Calculated properties

Mn4FeGa in C2/m by DFT-PBEsol → site magnetic moment (max.) 1.98 Bohr magnetons, saturation magnetization 0.00 T, magnitude of the spin polarization at the Fermi level 0.00 %
Y7Ni4ScF32 in Cm by r2SCAN+U (remark: the magnetic order is undecided) → site magnetic moment (max.) 1.74 Bohr magnetons, saturation magnetization 0.00 T, ferromagnetic stabilization energy relative to the lowest competing magnetic order 0.0 meV per magnetic atom
NiIn31Te16S32 in Cm by r2SCAN+rVV10 (remark: the magnetic order is undecided) → site magnetic moment (max.) 1.46 Bohr magnetons, saturation magnetization 0.01 T, ferromagnetic stabilization energy relative to the lowest competing magnetic order -1 meV per magnetic atom
MnNi3Ge2 in P6_3/mmc by DFT (r2SCAN) → site magnetic moment (max.) 3.85 Bohr magnetons, saturation magnetization 0.00 T, magnitude of the spin polarization at the Fermi level 0.00 %, ferromagnetic stabilization energy relative to the lowest competing magnetic order -16 meV per magnetic atom
GaMoF6 in R-3 by r2SCAN+U (remark: the magnetic order is undecided) → site magnetic moment (max.) 1.78 Bohr magnetons, saturation magnetization 0.34 T, ferromagnetic stabilization energy relative to the lowest competing magnetic order 0.0 meV per magnetic atom
Zn16IrSi15O48 in P1 by DFT (r2SCAN) (remark: the magnetic order is undecided) → site magnetic moment (max.) 0.41 Bohr magnetons, saturation magnetization 0.01 T, ferromagnetic stabilization energy relative to the lowest competing magnetic order 0.0 meV per magnetic atom
copper(I) chromite in R-3m by r2SCAN+U → site magnetic moment (max.) 2.44 Bohr magnetons, saturation magnetization 0.00 T, ferromagnetic stabilization energy relative to the lowest competing magnetic order -7 meV per magnetic atom [experiment: ordered moment = 2.8 μB (single crystal, for Cr, 5 K, neutron diffraction)]
GdIr3B2 in P6/mmm by DFT (r2SCAN) (remark: the magnetic order is undecided) → site magnetic moment (max.) 7.19 Bohr magnetons, saturation magnetization 1.06 T, magnitude of the spin polarization at the Fermi level 11 %, ferromagnetic stabilization energy relative to the lowest competing magnetic order 2 meV per magnetic atom
BaSrGdBiO6 in P21 by r2SCAN+rVV10 (remark: the magnetic order is undecided) → site magnetic moment (max.) 6.82 Bohr magnetons, saturation magnetization 0.00 T, ferromagnetic stabilization energy relative to the lowest competing magnetic order 0.0 meV per magnetic atom
Zn8RuTa7O28 in P1 by DFT (r2SCAN) (remark: the magnetic order is undecided) → site magnetic moment (max.) 1.46 Bohr magnetons, saturation magnetization 0.06 T, ferromagnetic stabilization energy relative to the lowest competing magnetic order -1 meV per magnetic atom
LaFeNi8Ge4 in Fmm2 by DFT (r2SCAN) → site magnetic moment (max.) 2.79 Bohr magnetons, saturation magnetization 0.00 T, magnitude of the spin polarization at the Fermi level 0.00 %, ferromagnetic stabilization energy relative to the lowest competing magnetic order -8 meV per magnetic atom
TbCoSi in P4/nmm by DFT (r2SCAN) (remark: 4f moments left out) → site magnetic moment (max.) 0.91 Bohr magnetons, saturation magnetization 0.00 T, magnitude of the spin polarization at the Fermi level 0.00 %, ferromagnetic stabilization energy relative to the lowest competing magnetic order -15 meV per magnetic atom
Co12Ni17 in I-43m by DFT (r2SCAN) → site magnetic moment (max.) 2.00 Bohr magnetons, saturation magnetization 1.27 T, magnitude of the spin polarization at the Fermi level 67 %, ferromagnetic stabilization energy relative to the lowest competing magnetic order 86 meV per magnetic atom
Fe2Ni9Cu in P4/mmm by DFT (r2SCAN) → site magnetic moment (max.) 3.14 Bohr magnetons, saturation magnetization 1.11 T, magnitude of the spin polarization at the Fermi level 54 %, ferromagnetic stabilization energy relative to the lowest competing magnetic order 13 meV per magnetic atom
ScPuO4 in P2/c by DFT (r2SCAN) → site magnetic moment (max.) 2.85 Bohr magnetons, saturation magnetization 0.51 T, ferromagnetic stabilization energy relative to the lowest competing magnetic order 1 meV per magnetic atom
MnRh16Pt7 in Cm by DFT (r2SCAN) → site magnetic moment (max.) 3.78 Bohr magnetons, saturation magnetization 0.00 T, magnitude of the spin polarization at the Fermi level 0.00 %, ferromagnetic stabilization energy relative to the lowest competing magnetic order -22 meV per magnetic atom